formula  symmetry  case  functional  result  expt.
Al₆InScN₈  P3m1  neutral N vacancy (V_N) (site 4 of 8), pure-element reservoirs, 48-atom supercell  r2SCAN  E_form 6.28 eV  -
LaGe  Cmcm  -  PBEsol  volume 25.8 Å^3/atom  volume 26.46 Å³/atom (diffraction)